Computed values

Q: What does HSEsol give for Hf4ZnSn [P4/mmm] (1 + 1 superlattice)?
A: The calculated electronic band gap is 0.0 eV.

Task: estimate the HISS+SOC result for a 2D sheet of PbAt2 (two layers, turned 180°, At over At).
Answer: calculated electronic band gap 1.3 eV

Q: What does PBEsol+DMFT give for LiBaCaCuO4 [Pmm2] (2 + 2 superlattice)?
A: The calculated electronic band gap is 1.4 eV.

Q: What does hybrid DFT (HSE06) give for VMoGe4 [Cmme] (2 + 2 superlattice)?
A: The calculated electronic band gap is 0.0 eV.

Q: What does RS-DDH give for cadmium metasilicate (CdSiO3) [Pm-3m]?
A: The calculated electronic band gap is 3.2 eV.
In the lab, CdSiO3 (P21/c) shows a band gap of 5.1 eV (powder, 10 K, synchrotron UV-VUV luminescence excitation edge).

Task: estimate the hybrid DFT (HSE06) result for Ti6AgAu [Pm-3] (1 + 1 superlattice).
Answer: calculated electronic band gap 0.0 eV

Task: estimate the HISS result for a 2D sheet of PbSnSe2 (two layers, turned 180°, Pb over a deeper Se).
Answer: calculated electronic band gap 0.0 eV

Q: What does AM05 give for Ir2PtNi [I-4m2]?
A: The calculated electronic band gap is 0.0 eV.

Task: estimate the DFT (LDA) result for CoN [F-43m].
Answer: calculated electronic band gap 0.0 eV

Q: What does DFT (r2SCAN) give for LaCuAuGa2 [I-4m2]?
A: The calculated electronic band gap is 0.0 eV.

Task: estimate the DD-RSH-CAM result for SrPbH2O2ClBr [P3m1] (1 + 1 superlattice).
Answer: calculated electronic band gap 5.4 eV

Task: estimate the hybrid DFT (HSE06) result for HfSiC2 [Pmc2_1].
Answer: calculated electronic band gap 1.0 eV

Task: estimate the DFT (r2SCAN) result for SnZnSSe [P3m1].
Answer: calculated electronic band gap 1.1 eV

Q: What does DFT (LDA) give for ordered Mo0.5W0.5Si0.5Ge1.5 [Cm] (2 + 2 superlattice)?
A: The calculated electronic band gap is 0.0 eV.

Task: estimate the DFT (PBEsol) result for YSc2Pd3 [P4/mmm].
Answer: calculated electronic band gap 0.0 eV

Q: What does hybrid DFT (HSE06) give for Hf2Ni8AgHg [P-4m2] (1 + 1 superlattice)?
A: The calculated electronic band gap is 0.0 eV.

Q: What does TASK give for ScSF [P4/nmm]?
A: The calculated electronic band gap is 1.5 eV.

Task: estimate the hybrid DFT (HSE06) result for NiPtO4 [P-3m1] (1 + 1 superlattice).
Answer: calculated electronic band gap 1.5 eV

Q: What does hybrid DFT (HSE06) give for chalcopyrite copper aluminum diselenide?
A: The calculated electronic band gap is 2.3 eV.
In experiments on CuAlSe2 (I-42d), the band gap is 2.65 eV (chalcopyrite, 110 K).

Q: What does DFT (PBEsol) give for TaCoIr [Pmmm] (1 + 1 superlattice)?
A: The calculated electronic band gap is 0.0 eV.

Q: What does DFT (PBEsol) give for CoAg2NiAl4 [Pmmm]?
A: The calculated electronic band gap is 0.0 eV.

Q: What does vdW-DF-cx give for ordered FrZn0.5Cd0.5As [P-6m2] (1 + 1 superlattice)?
A: The calculated electronic band gap is 0.0 eV.

Task: estimate the hybrid DFT (HSE06) result for Rb2ZrI3Br3 [R3m] (1 + 1 superlattice).
Answer: calculated electronic band gap 3.0 eV

Task: estimate the TASK result for RbBaP [F-43m].
Answer: calculated electronic band gap 2.4 eV

Q: What does hybrid DFT (HSE06) give for ordered Cd0.5Hg0.5Se [P-4m2] (2 + 2 superlattice)?
A: The calculated electronic band gap is 0.3 eV.

Q: What does HSE03 give for ditantalum silicide (Ta2Si) [I4/mcm]?
A: The calculated electronic band gap is 0.0 eV.
In experiments on it, the band gap is 0 eV (metallic, no gap).

Q: What does r2SCAN+rVV10 give for Hf2CrCd [P4/mmm]?
A: The calculated electronic band gap is 0.0 eV.

Task: estimate the r2SCANh result for CaZnBiH [P3m1].
Answer: calculated electronic band gap 1.4 eV

Task: estimate the SCAN result for Pt2AgGa [P4/mmm].
Answer: calculated electronic band gap 0.0 eV

Q: What does DFT (PBEsol) give for ordered Zr0.5Ti0.5SiO4 [I-4m2] (1 + 1 superlattice)?
A: The calculated electronic band gap is 2.6 eV.

Task: estimate the DFT (PBEsol) result for In2Au4BiSb [Amm2] (2 + 2 superlattice).
Answer: calculated electronic band gap 0.0 eV

Q: What does hybrid DFT (HSE06) give for zinc-blende Si0.5Ge0.5 [F-43m]?
A: The calculated electronic band gap is 1.1 eV.
Experiment gives Si0.5Ge0.5 (alloy, amorphous) an optical gap of 1.45 eV (film, hydrogenated a-Si,Ge:H, about 50 at.% Ge, glow discharge, Tauc plot).